Calculated properties

At the r2SCAN level, the (11-20) surface of SrRhO6I in P312 (10.4 Å film) shows a valence band maximum below the vacuum level of 5.79 eV.
At the r²SCAN+SOC level, a neutral Ta vacancy (site 1 of 3) in Ta3MoAs3P in Cm (24-atom cell) shows an electronic density of states near the Fermi level (within about 0.4 eV) of 0.330 states/eV per atom.
According to LDA, the Cs<sub>2</sub>MoO<sub>2</sub>S<sub>2</sub> (001) surface in C2/c (film thickness 4.4 Å) has a theoretical VBM–CBM gap of 2.64 eV.
At the PBEsol level, the (110) surface of SrCa2Al in P4mm (10.9 Å film) shows a WF of 2.81 eV.
According to HSE06+D3(BJ), an atomically thin sheet of ScTeSe<sub>4</sub> in C2/m (3-layer slab) (remark: doubtful: the cells may differ in a second way, such as a distortion that only some of them made, so their differences needn't come from the stated change) has an electronic density of states near the Fermi level (within about 0.2 eV) of 0.218 states/eV per atom.
At the r²SCAN-L level, boron phosphide (BP) in P4<sub>2</sub>/mnm shows a V/N of 12.3 Å^3/atom. As measured, BP (F-43m) has a volume of 11.68 Å³/atom (diffraction).
At the r²SCAN+SOC level, La2Pd4InAl3 in C222 shows an electronic density of states near the Fermi level (within about 0.4 eV) of 0.632 states/eV per atom.
At the TASK level, the Cu<sub>Si</sub> defect in zinc-blende SiGe (substitution level 1/27) (remark: doubtful) shows a total magnetization of the cell of 0.250 Bohr magnetons and a maximum local spin moment of 0.032 Bohr magnetons.
According to r2SCAN, the Ag<sub>3</sub>Te (100) surface in I4/mmm (film thickness 10.7 Å) has a WF of 4.29 eV.
According to r²SCAN+rVV10, the Pd<sub>Sc</sub> defect (site 1 of 2) in scandium(III) sulfide (Sc<sub>2</sub>S<sub>3</sub>) in Fddd (substitution level 1/16) has a total magnetization of the cell of 1 Bohr magnetons and a maximum local spin moment of 0.433 Bohr magnetons.
At the N12 level, NaTiAlTaO<sub>6</sub> in R3 shows a directional harmonic mean hole mass ⟨1/m<sub>h</sub>*⟩⁻¹ of 3.552 m₀, a maximum local spin moment of 0.591 Bohr magnetons and a mixing energy relative to NaAl<sub>2</sub>TaO<sub>6</sub> and NaTi<sub>2</sub>TaO<sub>6</sub> in the R-3 structure of 16.82 meV/atom.
According to HSE06, the antifluorite potassium polonide (111) surface (film thickness 9.6 Å) has a valence band maximum below the vacuum level of 3.90 eV.